DFT results

orthorhombic Ni₅Mn [Imm2], in the MnPd₅ lattice / DFT-HSE06 / DOS near EF (about ±0.4 eV) 0.302 states/eV per atom / spin polarization ratio near the Fermi energy -7.05 % / highest spin magnetic moment among all atomic sites 4.639 Bohr magnetons
monoclinic Sn₇Ge₅Si₂ [Cm] / DFT-r2SCAN / DOS near EF (about ±0.4 eV) 0.050 states/eV per atom
monoclinic Ni₆PtCoSi₈ [Pm], biaxially strained by -1% in the (001) plane / DFT (LDA) / DOS near EF (about ±0.4 eV) 0.278 states/eV per atom
monoclinic In₂Y₄O [P2₁/m], biaxially strained by +1% in the (001) plane / DFT-PBEsol / DOS near EF (about ±0.4 eV) 0.698 states/eV per atom / strain energy per atom 1.194 meV/atom / average in-plane stress (tensile positive) 0.765 GPa
tetragonal Al₈Fe₄La [I4/mmm] / DFT-PBEsol / DOS near EF (about ±0.4 eV) 0.629 states/eV per atom / spin polarization ratio near the Fermi energy -32.55 % / highest spin magnetic moment among all atomic sites 1.491 Bohr magnetons / magnetocrystalline anisotropy energy (positive for an easy axis) -0.088 meV/atom / uniaxial magnetocrystalline anisotropy constant Ku (positive for easy axis) -0.962 MJ/m³ / orbital contribution to the magnetic moment of the most magnetic element 0.051 Bohr magnetons
orthorhombic Li₂Au [Pnma] / DFT-PBEsol / DOS near EF (about ±0.4 eV) 0.313 states/eV per atom / total energy with respect to the Immm structure 10.90 meV/atom
tetragonal Au₅AgPd₂Hf₄ [I4mm], I4mm ordered phase, 50% dissimilar pairs / vdW-DF / DOS near EF (about ±0.4 eV) 0.359 states/eV per atom
rhombohedral Sb₃Ga₄P₆As [R3m] / DFT-PBEsol / DOS near EF (about ±0.4 eV) 0.341 states/eV per atom
ScTiHf2Pd12 [I4/mmm], -1% uniaxial strain along [100] / SOGGA / DOS near EF (about ±0.4 eV) 0.193 states/eV per atom / strain energy per atom 1.322 meV/atom / stress along the uniaxial loading direction (positive for tension) -2.876 GPa
Ta5WCo6 [Immm], on the lattice of Ta5WMo6 / r²SCAN+rVV10 / DOS near EF (about ±0.4 eV) 0.503 states/eV per atom / spin polarization ratio near the Fermi energy 43.42 % / highest spin magnetic moment among all atomic sites 1.841 Bohr magnetons
La6LuSe8 [Fm-3m] / PBEsol+U+SOC / DOS near EF (about ±0.4 eV) 0.476 states/eV per atom
TaVIr2 [P4/mmm], P4/mmm order with 0% unlike pairs / DFT-PBEsol / DOS near EF (about ±0.4 eV) 0.871 states/eV per atom
triclinic Mn₂VTiS₈ [P-1], P-1 ordered phase, 67% dissimilar pairs / rVV10 / DOS near EF (about ±0.4 eV) 0.492 states/eV per atom / spin polarization ratio near the Fermi energy 16.89 % / highest spin magnetic moment among all atomic sites 2.780 Bohr magnetons
Ba3CoNb2O9 [P-3m1] / DFT (LDA) / DOS near EF (about ±0.4 eV) 0.228 states/eV per atom / spin polarization ratio near the Fermi energy -97.70 % / highest spin magnetic moment among all atomic sites 2.531 Bohr magnetons; vs experimental value: ordered moment = 0.97 μB (for Co, 0.24 K, neutron powder diffraction)
monoclinic V₅MgO₁₂ [C2] / DFT-PBEsol / DOS near EF (about ±0.4 eV) 0.371 states/eV per atom / spin polarization ratio near the Fermi energy 50.75 % / highest spin magnetic moment among all atomic sites 1.383 Bohr magnetons
hexagonal AlHf₄C₃ [P6₃/mmc] / DFT-HSE06 / DOS near EF (about ±0.4 eV) 0.171 states/eV per atom